Computed values

| crystal | space group | system | functional | remark | result | experimental value |
|---|---|---|---|---|---|---|
| AsNbO4 | P-1 | - | DSH | - | calculated widest gap near the Fermi level 4.558 eV; calculated gap between filled and empty levels 4.558 eV | - |
| roquesite (CuInS2) | - | - | HSEsol | - | calculated widest gap near the Fermi level 1.273 eV; calculated gap between filled and empty levels 1.273 eV | band gap 1.53 eV (bulk) |
| double perovskite Ba2ScSbO6 | - | P_O, 1/24 substitution | GGA-PBEsol | - | calculated widest gap near the Fermi level 1.922 eV; calculated gap between filled and empty levels 0.000 eV | undoped Ba2ScSbO6 (Fm-3m): band gap 4.2 eV (powder, diffuse reflectance) |
| Ga4Al3P7 | Imm2, No. 44 | Si_Ga (site 1 of 2), 1/8 substitution | HSE06 | - | calculated widest gap near the Fermi level 1.880 eV; calculated gap between filled and empty levels 0.000 eV | - |
| carlfriesite (CaTe3O8) | - | Se_O (site 2 of 4), 1/16 substitution | sX-LDA | - | calculated widest gap near the Fermi level 2.344 eV; calculated gap between filled and empty levels 2.344 eV | - |
| ordered AlP0.625Sb0.375 | Amm2, No. 38 | - | M08-SO | - | calculated widest gap near the Fermi level 3.015 eV; calculated gap between filled and empty levels 3.015 eV | - |
| Sc4InAl2N7 | R-3m | Zn substituting for Al, 25% Zn | HSE06 | doubtful: the moment doesn't fit the electron count, so bands are partly filled on this k-mesh | calculated widest gap near the Fermi level 0.831 eV; calculated gap between filled and empty levels 0.000 eV; net spin moment of the cell 0.625 μB; largest spin moment on one atom 0.545 μB | - |
| TiO2-II | Pbcn, No. 60 | Y_Ti, 1/8 substitution | HSE06 | - | calculated widest gap near the Fermi level 2.809 eV; calculated gap between filled and empty levels 0.799 eV; net spin moment of the cell 1 μB; largest spin moment on one atom 0.425 μB | TiO2 (Pbcn): band gap 3.18 eV (powder, nanostructure, valence-loss EELS and UV-VIS diffuse reflectance) |
| davemaoite (CaSiO3) | Pm-3m, No. 221 | - | WC | - | calculated widest gap near the Fermi level 3.974 eV; calculated gap between filled and empty levels 3.974 eV | - |
| MgNiO3 | R-3, No. 148 | neutral H_i, cell size N_atoms = 40 | GGA-PBEsol | - | calculated widest gap near the Fermi level 0.571 eV; calculated gap between filled and empty levels 0.571 eV | - |
| monoclinic BaCO3 | - | neutral Cu_i, cell size N_atoms = 40 | HSE06 | - | calculated widest gap near the Fermi level 2.594 eV; calculated gap between filled and empty levels 1.505 eV; net spin moment of the cell 1 μB; largest spin moment on one atom 0.308 μB | - |
| LiNbO2 | P63/mmc | Au substituting for Li, 1 in 8 | LDA | - | calculated widest gap near the Fermi level 0.618 eV; calculated gap between filled and empty levels 0.618 eV | - |
| cubic KTaO3 | - | As_Ta, x_As = 12.5% | GW (G0W0@PBE) | - | calculated widest gap near the Fermi level 3.133 eV; calculated gap between filled and empty levels 3.133 eV | undoped KTaO3 (Pm-3m): band gap 3.4 eV |
| Li5PS4Cl2 | Amm2, No. 38 | - | HSE06 | - | calculated widest gap near the Fermi level 3.815 eV; calculated gap between filled and empty levels 3.815 eV | - |
| gamma-GaSe | - | - | vdW-DF-C09 | - | calculated widest gap near the Fermi level 0.967 eV; calculated gap between filled and empty levels 0.967 eV | band gap 2.1 eV (Photoluminescence) |
| K2HfPoO6 | Fm-3m, No. 225 | neutral Hf_K, cell size N_atoms = 30 | SCAN+rVV10 | - | calculated widest gap near the Fermi level 1.673 eV; calculated gap between filled and empty levels 0.000 eV | - |